Q: What does GW (G₀W₀@PBEsol) give for rocksaline MgMoN2 ((0001) biaxial strain, ε = +3%)?
A: The calculated lowest direct bandgap is 1.946 eV.

Q: What does HSE06 give for Ba4AgAuO6 (Cmcm, orthorhombic) (pressure: 5 GPa)?
A: The calculated lowest direct bandgap is 3.019 eV.

As measured, unstrained BaTiO3 (tetragonal, P4mm) has a smallest direct gap of 3.05 eV (single crystal, 298 K, from k^2 extrapolation, optical absorption edge).
Q: What does PBEsol+D3(BJ)-ATM give for BaTiO3 (Amm2) (+3.6% shear strain between [001] and [010]) (remark: doubtful)?
A: The calculated lowest direct bandgap is 2.236 eV.

Task: estimate the GW (G₀W₀@r²SCAN) result for HHgOF (Pmn21, orthorhombic).
Answer: calculated lowest direct bandgap 1.852 eV

Q: What does rSCAN give for K2Ba2SbBi (P4mm, tetragonal)?
A: The calculated lowest direct bandgap is 0.970 eV.

Q: What does HSE06 give for AgYPo2 (R-3m)?
A: The calculated lowest direct bandgap is 1.726 eV.

Experiment gives unstrained C24H56BiI9N4 (P-1) an optical gap of 1.58 eV (absorption onset).
Task: estimate the HSE06 result for C24H56BiI9N4 (P-1, triclinic) (+1.5% axial strain in the [010] direction).
Answer: calculated lowest direct bandgap 2.908 eV, harmonic mean of the directional hole effective masses 2.878 m_0 and total energy per atom referenced to zero strain 0.088 meV/atom

Q: What does GW (G₀W₀@PBE) give for ordered GeS0.5Te0.5 (R3m, rhombohedral) ((0001) biaxial strain, ε = +1.5%)?
A: The calculated lowest direct bandgap is 0.283 eV.

As measured, unstrained In2S3 (β, tetragonal, spinel type, I41/amd) has a smallest direct gap of 2.03 eV.
Q: What does HSE06 give for In2S3 (R-3c) (+0.75% uniaxial strain along [0001])?
A: The calculated lowest direct bandgap is 1.677 eV, the harmonic mean of the directional hole effective masses is 0.657 m_0, the total energy per atom referenced to zero strain is 0.320 meV/atom and the axial stress under uniaxial loading (tensile positive) is 0.690 GPa.

Task: estimate the HSE06 result for orthorhombic LaTaO4.
Answer: calculated lowest direct bandgap 4.951 eV

Q: What does GLLB-SC give for AsS2 (C2/m, monoclinic)?
A: The calculated lowest direct bandgap is 2.343 eV.

Task: estimate the r²SCAN0+SOC result for B3Al5As3Sb5 (R3m, rhombohedral) (remark: doubtful: the k-points may have missed a band edge, or a crossing of bands).
Answer: calculated lowest direct bandgap 0.677 eV